Computed values

At the HSE level, Ga5P3As2 (space group Imm2) shows a theoretical maximum gap around the Fermi energy of 2.045 eV and a theoretical HOMO-LUMO gap of 2.045 eV. In the lab, GaAs0.4P0.6 (alloy, F-43m) shows a band gap of 2.1 eV (300 K).